{"formula": "4H-germanium", "case": "S_Ge center (site 1 of 2), 1 in 32", "xc": "DFT-HSE06", "calculated ε(lowest unoccupied) − ε(highest occupied) [eV]": 0.000}
{"formula": "petedunnite (CaZnSi₂O₆)", "sg": "C2/c", "case": "B_Si center, 1 in 8", "xc": "DD-r²SCANH", "calculated ε(lowest unoccupied) − ε(highest occupied) [eV]": 4.799, "total spin magnetic moment of the cell [μ_B]": 1, "largest on-site spin moment [μ_B]": 0.682}
{"formula": "Ga₅AlAsSb₅", "sg": "Pm", "case": "Sn_Ga center (site 5 of 5), 1 in 20", "xc": "DFT (LDA)", "calculated ε(lowest unoccupied) − ε(highest occupied) [eV]": 0.000}
{"formula": "rutile germanium dioxide", "sg": "P4₂/mnm", "case": "Ir_Ge center, 1 in 16", "xc": "HISS", "calculated ε(lowest unoccupied) − ε(highest occupied) [eV]": 2.903, "total spin magnetic moment of the cell [μ_B]": 1, "largest on-site spin moment [μ_B]": 0.612}
{"formula": "Pb₂CdTe₃", "sg": "Immm", "case": "neutral Te_Pb center, 30-atom cell", "xc": "MS1", "calculated ε(lowest unoccupied) − ε(highest occupied) [eV]": 0.000}
{"formula": "antifluorite magnesium germanide", "case": "S_Ge center, 12.5% S", "xc": "DD-RSH-CAM", "calculated ε(lowest unoccupied) − ε(highest occupied) [eV]": 0.000, "largest on-site spin moment [μ_B]": 0.000}
{"formula": "PtAgO2", "sg": "P2/m", "case": "Hg substituting for Ag (site 2 of 2), 1 in 6", "xc": "DFT-PBEsol", "remark": "doubtful: it relaxed to a cell whose proportions differ from the given one's by over 8%", "calculated ε(lowest unoccupied) − ε(highest occupied) [eV]": 0.000}
{"formula": "ordered Sn₀.₂₅Ge₀.₃₇₅Si₀.₃₇₅", "sg": "Amm2", "xc": "DFT (LDA)", "calculated ε(lowest unoccupied) − ε(highest occupied) [eV]": 0.028}
{"formula": "SrSi2-type barium disilicide", "case": "N_Si center, 1 in 32", "xc": "WC", "calculated ε(lowest unoccupied) − ε(highest occupied) [eV]": 0.000}
{"formula": "Mg2MnGaN4", "sg": "Pmn21", "case": "neutral Ga-on-Mn antisite, 32-atom cell", "xc": "B3LYP", "calculated ε(lowest unoccupied) − ε(highest occupied) [eV]": 1.210, "total spin magnetic moment of the cell [μ_B]": 4, "largest on-site spin moment [μ_B]": 1.753}
{"formula": "β-zinc diphosphide", "case": "Ga_P center (site 3 of 4), 1 in 16", "xc": "DFT-PBEsol", "calculated ε(lowest unoccupied) − ε(highest occupied) [eV]": 0.000, "calculated maximum bandgap in the neighbourhood of the Fermi energy [eV]": 0.298, "experimental value": "undoped ZnP2 (beta, monoclinic, P21/c): band gap 1.6 eV (exciton optical spectroscopy)"}
{"formula": "Sb2Se2Te", "sg": "R-3m", "case": "P substituting for Se, 1 in 14", "xc": "HSE06+D3(BJ)", "calculated ε(lowest unoccupied) − ε(highest occupied) [eV]": 0.000}
{"formula": "H₄Mn₂P₂SO₉", "sg": "P1", "case": "far pair", "xc": "GW (G₀W₀@r²SCAN)", "remark": "not the ground state", "calculated ε(lowest unoccupied) − ε(highest occupied) [eV]": 2.654}
{"formula": "ordered Si₀.₅Ge₀.₃₇₅Sn₀.₁₂₅", "sg": "Cmm2", "case": "Co_Si center (next to 1 Ge, 2 Si and 1 Sn), 1 in 16", "xc": "CAM-B3LYP", "remark": "doubtful: the moment doesn't fit the electron count, so bands are partly filled on this k-mesh", "calculated ε(lowest unoccupied) − ε(highest occupied) [eV]": 0.000, "total spin magnetic moment of the cell [μ_B]": 1.5, "largest on-site spin moment [μ_B]": 1.813}
{"formula": "RuAsP", "sg": "P2/m", "xc": "DFT-PBEsol", "calculated ε(lowest unoccupied) − ε(highest occupied) [eV]": 0.165}
{"formula": "ordered Ga₀.₂Al₀.₈P₀.₂Sb₀.₈", "sg": "Cm", "case": "neutral V_Al center (next to 4 Sb), 30-atom cell", "xc": "DFT (LDA)", "calculated ε(lowest unoccupied) − ε(highest occupied) [eV]": 0.000}
{"formula": "Bi₃TeS₂", "sg": "P3̄m1", "case": "Se_S center (6-fold site), 1 in 12", "xc": "HISS", "calculated ε(lowest unoccupied) − ε(highest occupied) [eV]": 0.031}
{"formula": "ordered Cd₀.₅Zn₀.₅S₀.₇₅Te₀.₂₅", "sg": "P3m1", "case": "Bi_Te center (next to 1 Cd and 3 Zn), 1 in 6", "xc": "SCAN+rVV10", "calculated ε(lowest unoccupied) − ε(highest occupied) [eV]": 0.000}
{"formula": "InAl₂As₃", "sg": "P1", "case": "neutral V_As center (site 4 of 6), 24-atom cell", "xc": "optPBE-vdW", "calculated ε(lowest unoccupied) − ε(highest occupied) [eV]": 0.000}
{"formula": "Chevrel-phase Mo₃Te₄", "xc": "DFT-HSE06", "remark": "doubtful: the k-points may have missed a band edge, or a crossing of bands", "calculated ε(lowest unoccupied) − ε(highest occupied) [eV]": 0.102}
{"formula": "ordered In₀.₈₇₅Ga₀.₁₂₅As", "sg": "P2", "case": "Ge_As center (site 4 of 4), 1 in 16", "xc": "DFT-PBEsol", "calculated ε(lowest unoccupied) − ε(highest occupied) [eV]": 0.000}
{"formula": "Cu₂MnGeS₄", "sg": "I4̄2m", "case": "Cd_Cu center, 1 in 8", "xc": "optPBE-vdW", "calculated ε(lowest unoccupied) − ε(highest occupied) [eV]": 0.000}
{"formula": "YCu₃Se₃", "sg": "R3̄", "case": "Mg_Cu center, 1 in 12", "xc": "DFT-PBEsol", "calculated ε(lowest unoccupied) − ε(highest occupied) [eV]": 0.000}
{"formula": "K₂AuBi", "sg": "Cmcm", "case": "Ge_Bi center, 1 in 8", "xc": "r²SCAN+D3(BJ)-ATM", "calculated ε(lowest unoccupied) − ε(highest occupied) [eV]": 0.419}
{"formula": "Hf₄Zr₂Ti₂AsS₁₅", "sg": "P1", "xc": "rev-vdW-DF2", "calculated ε(lowest unoccupied) − ε(highest occupied) [eV]": 0.000}
{"formula": "H₄CoO₂Br₂", "sg": "C2/m", "case": "I_Br center, 1 in 6", "xc": "LDA+U", "calculated ε(lowest unoccupied) − ε(highest occupied) [eV]": 2.377}
{"formula": "In₄Ga₂As₃Sb₃", "sg": "P1", "case": "neutral In_As center (site 3 of 3), 36-atom cell", "xc": "DFT-HSE06", "calculated ε(lowest unoccupied) − ε(highest occupied) [eV]": 0.000}
{"formula": "Sb₄Se₃", "sg": "R3̄m", "xc": "HSE06+D3(BJ)", "calculated ε(lowest unoccupied) − ε(highest occupied) [eV]": 0.000}
{"formula": "Zn3Mo2O9", "sg": "P21/m", "case": "Cd substituting for Mo (site 2 of 2), 1 in 4", "xc": "PBE0-1/3", "calculated ε(lowest unoccupied) − ε(highest occupied) [eV]": 3.155, "total spin magnetic moment of the cell [μ_B]": 4, "largest on-site spin moment [μ_B]": 0.867}
{"formula": "Ga7AlN6P2", "sg": "Pm", "xc": "B1WC", "remark": "doubtful: the run may have ended in a false, metastable or unconverged electronic or spin state", "calculated ε(lowest unoccupied) − ε(highest occupied) [eV]": 0.100}
{"formula": "Hg4SSe3", "sg": "Pmn21", "case": "Te substituting for Se (site 2 of 2), 1 in 12", "xc": "DFT-HSE06", "calculated ε(lowest unoccupied) − ε(highest occupied) [eV]": 0.000}
{"formula": "AlBAs2", "sg": "Cm", "case": "Si substituting for B (site 3 of 3), 1 in 8", "xc": "DFT-PBEsol", "calculated ε(lowest unoccupied) − ε(highest occupied) [eV]": 0.000}